TiReS2Se2 [Pm] / PBE+D3(BJ) / volume: 18.9 Å³ per atom
ZrPbGeSiO8 [No. 3] / GGA-PBEsol / hole mass (harmonic mean over directions): 1.296 m_e
PbGe2C3 [No. 156] / GGA-PBEsol / volume: 13.9 Å³ per atom
HfVB2 [No. 31] / GGA-PBEsol / energy of formation: -0.75 eV per atom
NaCrSe2 [C2/m], at 2 GPa / GGA-PBE (remark: not the ground state) / hole mass (harmonic mean over directions): 0.494 m_e / largest spin moment on one atom: 2.775 μB [lab value: NaCrSe2 (R-3m) at ambient pressure: ordered moment = 2.36 μB (for Cr, powder neutron diffraction)]
Zn4S3Se [No. 156], biaxially strained by +0.5% in the (11-20) plane / GGA-PBEsol / strain normal to the (11-20) plane: -0.424 %
W4Mo3 [No. 42] / GGA-PBEsol / density of states within about 0.2 eV of the Fermi level: 0.538 states/eV per atom
fresnoite (Ba2TiSi2O8), biaxially strained by -1.5% in the (100) plane / PET-MAD-S 1.6 (machine-learned potential) / energy relative to the unstrained cell: 2.886 meV/atom / mean in-plane stress, positive in tension: -2.138 GPa
TiSi2C3 [No. 156], biaxially strained by -1.5% in the (0001) plane / PET-OMat-S (machine-learned potential) / volume: 11.2 Å³ per atom
W3Ta3PtAg [No. 47] / r²SCAN / energy of formation: 0.07 eV per atom
delta3-molybdenum mononitride / GGA-PBEsol / volume: 9.8 Å³ per atom [lab value: volume = 10.01 Å³/atom (diffraction)]
Cs4SnS4 [No. 215], (001)-plane biaxial strain: +3.6%, cell clamped out of plane / GGA-PBEsol / energy relative to the unstrained cell: 8.040 meV/atom / mean in-plane stress, positive in tension: 0.863 GPa
MgZnO2 [P3m1], -1% biaxial strain in the (10-10) plane / PBE+D3 / energy relative to the unstrained cell: 1.198 meV/atom / mean in-plane stress, positive in tension: -1.525 GPa
TiGe [No. 216], cell parameters taken from SnGe / GGA-PBE (remark: without LO-TO splitting) / top optical phonon: 183 cm⁻¹
Mo2AlNi [No. 25], pressure: 8 GPa / GGA-PBE / density of states at the Fermi level: 1.112 states/eV per atom / mean Fermi velocity: 2.328 10⁵ m/s
WSi2 (tungsten disilicide) [No. 70] / GGA-PBEsol (remark: doubtful: it includes the strain energy of another functional's geometry) / energy of formation: -0.03 eV per atom [lab value: WSi2 (I4/mmm): formation enthalpy = -94.1 kJ/mol, or -0.325 eV/atom (298 K)]
LiAg2Sb [No. 225] / PET-MAD-S 1.6 (machine-learned potential) (remark: without LO-TO splitting) / top optical phonon: 215 cm⁻¹
Mg14MoGa [No. 38] / GGA-PBEsol / volume: 20.7 Å³ per atom
KBr2Cl [P4/mmm] / GGA-PBEsol / volume: 38.2 Å³ per atom
SnCl4 [P2/c] / PET-OMat-S+D3(BJ) (machine-learned potential) / volume: 27.3 Å³ per atom
Na2BaNI [No. 123] / GGA-PBEsol / elastic constant C33: 82.24 GPa / elastic constant C44: 18.77 GPa
ZrSi2C2Sn [No. 156] / PET-OMat-S (machine-learned potential) (remark: doubtful: it includes the strain energy of another functional's geometry) / energy of formation: 0.06 eV per atom
Ge2Si3O10 [No. 5] / GGA-PBEsol / hole mass (harmonic mean over directions): 2.342 m_e
CsKCl2 [No. 166], biaxially strained by +1% in the (0001) plane / GGA-PBEsol (remark: without LO-TO splitting) / top optical phonon: 139 cm⁻¹